DFT results

PBE run on Al5BP6 (P31m) finished: volume = 19.1 Å3/atom
PET-MAD-S 1.6 (machine-learned potential) run on HfN3Zr2 (I4/mmm) finished: volume = 12.0 Å3/atom
MACE-MPA-0 (machine-learned potential) run on cubic perovskite barium titanate finished: volume = 13.1 Å3/atom; vs experiment: volume 13.61 Å³/atom (diffraction)
PBEsol run on C2WZr (P-6m2) finished: volume = 11.2 Å3/atom
PBE run on AlGa5N6 (P31m) finished: volume = 11.6 Å3/atom
MACE-MPA-0 (machine-learned potential) run on GeSc2Te4 (I-4m2) finished: volume = 29.6 Å3/atom
PBEsol run on Heusler MnCo2Si (Fm-3m) finished: volume = 10.7 Å3/atom; vs experiment: volume 11.09 Å³/atom (diffraction)
PBE+D3(BJ) run on Cl8TaY (P2) finished: volume = 27.9 Å3/atom
PET-MAD-S 1.6 (machine-learned potential) run on Al2AsGa2Sb3 (P3m1) finished: volume = 27.5 Å3/atom
r²SCAN run on NaCl-type hafnium carbide finished: volume = 12.5 Å3/atom
PBEsol run on Ge3STe2 (Cm) finished: volume = 23.7 Å3/atom
rigid-ion Morse (force field) run on GeO8Si2Sn (P-1) finished: volume = 9.5 Å3/atom
PBEsol run on Al6As2PSb3 (Cm) finished: volume = 25.6 Å3/atom
PBEsol run on Nb (niobium) finished: volume = 17.5 Å3/atom; vs experiment: volume 18.56 Å³/atom (diffraction)
PBE run on NbO6Sr2Ti (Fm-3m) finished: volume = 12.8 Å3/atom
EAM (force field) run on Co3Fe (Pm-3m) finished: volume = 11.3 Å3/atom
PET-OMat-S (machine-learned potential) run on AlAsTi (Fdd2) finished: volume = 16.0 Å3/atom
optB88-vdW run on MgSe2Zn (P4/mmm) finished: volume = 20.5 Å3/atom
r²SCAN run on Hg2SeTe (R3m) finished: volume = 32.6 Å3/atom
SevenNet-l3i5 (machine-learned potential) run on orthorhombic CaZrO3 (Pnma) finished: volume = 13.3 Å3/atom; vs experiment: volume 12.87 Å³/atom (diffraction)
PW91 run on AsNi6P2 (P-6) finished: volume = 11.7 Å3/atom
PBE run on β-Y2Si2O7 (C2/m) finished: volume = 13.3 Å3/atom; vs experiment: volume 12.91 Å³/atom (100 K, diffraction)
PET-OMat-S (machine-learned potential) run on Pb4S3Te (Pm-3m) finished: volume = 29.4 Å3/atom
PET-MAD-S 1.6 (machine-learned potential) run on CuPt-ordered In2PAs (R3m) finished: volume = 27.0 Å3/atom